Calculated properties

AlB7N8 in Pmm2; r2SCAN+D3(BJ) (remark: doubtful); electron band mass: 0.82 m_0
Mo2W2SSe7 in Cm, #8, (100) biaxial strain, ε = +1.5%; DFT-PBEsol (remark: doubtful); electron band mass: 0.52 m_0
LaSb5O12 in R-3m; PW91 (remark: doubtful); electron band mass: 1.35 m_0
HfSiC2 in P3m1, #156, (11-20) biaxial strain, ε∥ = -1.5%, ε⊥ = 0; PBE+SOC (remark: doubtful); electron band mass: 0.53 m_0
NbTaLi2O6 in C2, #5; DFT-PBEsol; electron band mass: 1.68 m_0
SnZnO2 in P4mm, #99; r2SCAN+D3(BJ); electron band mass: 0.53 m_0
MnCuO2 in P-1, #2, under an applied pressure of 2.5 GPa; LDA+U; electron band mass: 1.01 m_0
corundum-type gallia, +1% [0001] uniaxial strain; DFT (LDA); electron band mass: 0.23 m_0; vs experiment: Ga2O3 (alpha (corundum, rhombohedral), R-3c): electron mass 0.297 m_e (film, in the basal plane, infrared ellipsometry)
TaAu3S2Te2 in Cmm2, #35, (010) biaxial strain, ε = -1.6%; DFT-PBE; electron band mass: 0.24 m_0
cubic PbTiO3 in Pm-3m; DFT-PBE (remark: doubtful); electron band mass: 0.70 m_0
ZnTiWO6 in Cm, +1% uniaxial strain along [100]; DFT-PBE; electron band mass: 1.50 m_0
lithium bismuthate (LiBiO3) in R-3, #148; optB86b-vdW; electron band mass: 0.37 m_0